Calculated properties

When beta-As$_2$Te$_3$ (+2.25% biaxial strain in the (0001) plane, other dimensions held) is calculated with HSE06+D3, the computed smallest direct gap is 0.396 eV, the energy relative to the unstrained cell is 9.825 meV/atom and the mean in-plane stress, positive in tension is 2.459 GPa. As measured, unstrained As2Te3 (monoclinic, C2/m) has a band gap of 1.0 eV (0 K).
We ran PBEsol on Ag$_2$CuAl$_3$ in #123 and found that its bulk modulus is 108 GPa.
We ran MACE-MPA-0 (machine-learned potential) on Ta$_2$Ni$_2$GeSi in #26 and found that its volume is 13.8 Å³/atom.
When LaB$_4$C$_4$ in #187 is calculated with PET-MAD-S 1.6 (machine-learned potential), the volume is 12.9 Å³/atom.
We ran PET-OMAD-S (machine-learned potential) on Lu$_3$AlO$_6$ in #36 (+1.2% biaxial strain in the (100) plane) and found that its energy relative to the unstrained cell is 2.072 meV/atom and its mean in-plane stress, positive in tension is 2.241 GPa.
When CuTiNS in R-3m (at 4 GPa) is calculated with r2SCAN, the density of states within about 0.2 eV of the Fermi level is 0.110 states/eV per atom.
When Hf$_2$ZnAl in #123 is calculated with HSE06, the computed band gap is 0.00 eV.
When W$_2$Mo$_2$S$_5$Te$_3$ in #156 (-0.8% uniaxial strain along [11-20]) is calculated with PBE0-1/3, the computed band gap is 1.60 eV.
When Y$_4$Ga$_5$Ge in #12 is calculated with PET-MAD-S 1.6 (machine-learned potential), the energy of formation is -0.68 eV/atom.
When Ga$_5$H$_9$ in #107 is calculated with r2SCAN+D3(BJ), the computed smallest direct gap is 2.866 eV.
We ran r2SCAN on NbCo$_2$ in #12 (remark: doubtful: it relaxed to a cell whose proportions differ from the given one's by over 8%) and found that its density of states within about 0.2 eV of the Fermi level is 0.630 states/eV per atom, its spin polarisation near the Fermi level is 7.15 %, its shear modulus (Hill average) is 50.98 GPa, its Young's modulus (Hill average) is 140.4 GPa, its largest spin moment on one atom is 1.684 μB and its Poisson's ratio (Hill average) is 0.377. Experimentally, NbCo2 (Fd-3m) has a Young's modulus of 290 GPa (nanoindentation).
When tetragonal CsZn4P2As in No. 123 is calculated with PET-OMat-S (machine-learned potential), the bulk modulus is 39 GPa.
When FeIr$_3$ in #221 (-0.8% uniaxial strain along [001]) is calculated with r2SCAN, the density of states within about 0.4 eV of the Fermi level is 0.926 states/eV per atom, the largest spin moment on one atom is 3.187 μB, the energy relative to the unstrained cell is 0.838 meV/atom and the uniaxial stress, positive in tension is -2.335 GPa.
When Pt$_3$Ni$_4$Cu in #139 is calculated with PET-OMat-S (machine-learned potential), the bulk modulus is 201 GPa.
When CuCoSnSe$_4$ in #74 (+1% biaxial strain in the (001) plane) is calculated with HSEsol, the computed band gap is 0.73 eV.
When C$_3$H$_6$Cl$_6$Si$_3$ in #2 (at 2 GPa) is calculated with rVV10, the volume is 14.7 Å³/atom. In experiments on C3H6Cl6Si3 (P-1) at ambient pressure, the volume is 17.37 Å³/atom (293 K, diffraction).
We ran PBEsol on Au$_8$Zn$_2$Tl in #12 and found that its mean distance from the Tl site to its 12 nearest neighbours is 3.183 Å.
When PtNO$_2$F$_6$ in #65 is calculated with LDA, the density of states within about 0.2 eV of the Fermi level is 0.728 states/eV per atom, the spin polarisation near the Fermi level is -55.74 % and the largest spin moment on one atom is 0.418 μB.
When Cr$_3$Fe in #63 (-1.6% biaxial strain in the (001) plane) is calculated with r2SCAN, the spin polarisation near the Fermi level is 38.32 %, the largest spin moment on one atom is 2.136 μB, the energy relative to the unstrained cell is 120.7 meV/atom and the mean in-plane stress, positive in tension is -6.971 GPa.
When Sc$_2$W$_2$BC$_2$ in #1 (+0.8% biaxial strain in the (001) plane) is calculated with r2SCAN, the lattice constant a is 5.803 Å, the lattice constant b is 6.431 Å, the lattice constant c is 6.386 Å, the density is 8.632 g/cm³, the mean distance to the nearest neighbour is 2.153 Å and the shortest distance from C to its first shell of neighbours is 2.042 Å.
We ran SevenNet-l3i5 (machine-learned potential) on In2BNAs2 in Imm2 and found that its energy of formation is 0.00 eV/atom.
When HfTiO4 in P-421m (-1.6% biaxial strain in the (001) plane) is calculated with MS2, the energy relative to the unstrained cell is 7.684 meV/atom and the mean in-plane stress, positive in tension is -6.679 GPa.
We ran vdW-DF-cx on Nb$_4$O$_5$ in #137 (+2.4% biaxial strain in the (100) plane, other dimensions held) and found that its density of states within about 0.4 eV of the Fermi level is 0.369 states/eV per atom.
We ran DSH on rhombohedral In$_2$O$_3$ (-4.5% uniaxial strain along [1-100]) and found that its computed smallest direct gap is 3.512 eV. Experiment gives unstrained In2O3 (Ia-3) a band gap of 2.6 eV.